Calculated properties

When PbCl2 (Pnma) is measured, the band gap is 4.86 eV (probably a direct gap, at an unstated temperature, from optical spectra, on microcrystals embedded in NaCl). HSEsol gives a (110)-oriented surface of cotunnite (PbCl2) (Pnma) (film 5.4 angstroms in thickness) a computed band gap of 4.63 eV.
DFT (r2SCAN) gives Bi_Se (site 1 of 2) in BeCdSe2 (Pna21) (substitution level 1/16) an a of 6.762 Å, a cell parameter along the b axis of 8.106 Å, a unit-cell parameter c of 6.619 Å, a mean distance between the dopant and its 2 nearest neighbours of 2.464 Å and a volume change per atom of 2.008 %.
DFT (r2SCAN) gives ScFe6Ge4 (R-3m) (remark: not the ground state) an electronic density of states near the Fermi level (within about 0.4 eV) of 0.489 states/eV per atom, a spin polarization ratio near the Fermi energy of -21.55 % and a largest single-site spin moment (m_max) of 2.776 μ_B.
When RbPO2H2 (Pnma) is measured, a = 7.984, b = 6.368, c = 7.575 Å (298 K, diffraction, on the paper's own axes). hybrid DFT (HSE06) predicts that RbPO2H2 (Pnma) has an a of 8.159 Å, a cell parameter along the b axis of 6.424 Å and a unit-cell parameter c of 7.761 Å.
DFT (PBEsol) predicts that Sr3Al2Ge2 (Immm) has an electronic density of states near the Fermi level (within about 0.2 eV) of 0.295 states/eV per atom.
hybrid DFT (HSE06) gives neutral S_Zn (site 2 of 6) in Zn2STe (Cm) (36-atom supercell) a mean outward relaxation of the nearest neighbours around the defect of 0.201 Å and a maximum displacement of a host atom from its unrelaxed position of 0.424 Å.
DFT (r2SCAN) predicts that Sb substituting for Po (next to 2 La and 4 Y) in LaY3Po4 (Pm-3m) (1 in 16) has an a of 6.421 Å, a mean distance between the dopant and its 6 nearest neighbours of 3.047 Å and a volume change per atom of -0.186 %.
DFT (r2SCAN) predicts that In substituting for Sn in Cu2Sn (P4/nmm) (1 in 8) has an a of 3.888 Å, a unit-cell parameter c of 6.217 Å, a mean distance between the dopant and its 9 nearest neighbours of 2.759 Å and a volume change per atom of -0.188 %.